## cubic rubidium calcium hydride (No. 221), +1.6% biaxial strain parallel to (001)
GW (G0W0 from PBE) results
computed minimum vertical band gap: 5.858 eV

## Li2BaSiO4 (I-42m), -2% biaxial strain in the (100) plane
HSE06 results
computed minimum vertical band gap: 6.565 eV
median energy of optical transitions: 12.82 eV

## Na2BrI (P4/mmm)
r2SCAN0 results
computed minimum vertical band gap: 6.076 eV

## monoclinic AgAuGeO2 (No. 15), lattice fixed to that of AgAuSnO2
B1WC results
computed minimum vertical band gap: 2.294 eV

## orthorhombic AgSnTlS3 (No. 63), +0.8% biaxial strain parallel to (001)
HSE06 results
computed minimum vertical band gap: 1.080 eV
median energy of optical transitions: 4.159 eV

## C40 chromium disilicide (No. 180), +0.75% biaxial strain parallel to (0001)
LC-ωPBE results
computed minimum vertical band gap: 6.132 eV
observed: unstrained CrSi2 (P6222): smallest direct gap = 0.67 eV (optical absorption)

## Cd4ZnSe5 (I-4), -3.6% biaxial strain in the (001) plane
GLLB-SC results
computed minimum vertical band gap: 1.402 eV

## rhombohedral KCd2Zn2As3 (No. 166)
HSE06 results
computed minimum vertical band gap: 0.511 eV

## rhombohedral MgHgCd2Te4 (No. 160), lattice fixed to that of MgHgZn2Te4
PBE0 results
computed minimum vertical band gap: 2.050 eV

## δ-Lu6UO12
HSE06 results
computed minimum vertical band gap: 3.674 eV

## monoclinic Ba3Sr2CaO6 (No. 5)
rMS-RPBEl results
computed minimum vertical band gap: 2.877 eV

## tetragonal CdZn4S3Se2 (No. 119)
DD-r2SCANH results
computed minimum vertical band gap: 2.857 eV

## rhombohedral LuBiC3N6 (No. 146)
HSE06 results
computed minimum vertical band gap: 4.027 eV

## hexagonal CdZnSSe (No. 186)
Hartree-Fock results
computed minimum vertical band gap: 8.631 eV
observed: Cd0.5Zn0.5S0.5Se0.5 (wurtzite, P63mc): band gap = 2.45 eV (film, 300 K, optical transmission)

## monoclinic Ga2AlP3 (No. 8), -1% biaxial strain parallel to (010)
PBE0@PBE results
computed minimum vertical band gap: 2.852 eV

## alpha-anhydrous magnesium chloride (No. 166)
optB88-vdW results
computed minimum vertical band gap: 5.463 eV
observed: band gap = 9.2 eV

## cubic ordered CuI0.75Cl0.25 (No. 215), -0.5% biaxial strain parallel to (001)
GLLB-SC results
computed minimum vertical band gap: 2.404 eV

## beta-caesium lead bromide, uniaxial [100] strain of -2%
WC results
computed minimum vertical band gap: 1.856 eV

## monoclinic SrLaAgSe3 (No. 12), +0.75% biaxial strain parallel to (010)
HSEsol results
computed minimum vertical band gap: 1.674 eV

## MoO3-II (P21/m)
r2SCAN+rVV10 results
computed minimum vertical band gap: 3.136 eV
observed: MoO3 (orthorhombic alpha-MoO3, Pnma): smallest direct gap = 3.2 eV (nanostructure, diffuse reflectance spectroscopy)

## CuAgGa4As2Te4 (C222), at 8 GPa
PBEsol results
computed minimum vertical band gap: 0.347 eV

## CaScCuS3 (Cmcm)
HSE06 results
computed minimum vertical band gap: 2.128 eV

## orthorhombic Pb3MgS4 (No. 65)
LMBJ results
computed minimum vertical band gap: 0.969 eV

## matlockite-type BaFBr
WC results
computed minimum vertical band gap: 4.689 eV
observed: band gap = 8.3 eV (excitation spectrum threshold)

## orthorhombic Li8SnGeO8 (No. 38), +3% shear deformation between [010] and [001]
HSE06 results
computed minimum vertical band gap: 5.049 eV
median energy of optical transitions: 11.61 eV

## tetragonal carbon bisulfide (No. 136), at 4 gigapascals
HSE06+D3 results
computed minimum vertical band gap: 3.260 eV

## La2YIn3Te6 (C2/m)
HSE12s results
computed minimum vertical band gap: 1.234 eV
hole conductivity effective mass (directional harmonic mean): 0.178 m₀

## monoclinic Pb5HgSe6 (No. 12)
SCAN0 results
computed minimum vertical band gap: 2.082 eV

## trigonal Ga8TeSe4S3 (No. 156), at 2 gigapascals
HSE06+D3 results
computed minimum vertical band gap: 1.160 eV

## cubic Cd6HfO8 (No. 225), at 2 gigapascals
GW (G0W0 from r2SCAN) results
computed minimum vertical band gap: 1.306 eV

## orthorhombic ordered CdSe0.5Te0.5 (No. 31)
HSE06@PBE results
computed minimum vertical band gap: 1.095 eV

## rhombohedral Au3NbSeTe3 (No. 160)
DD-RSH-CAM results
computed minimum vertical band gap: 1.877 eV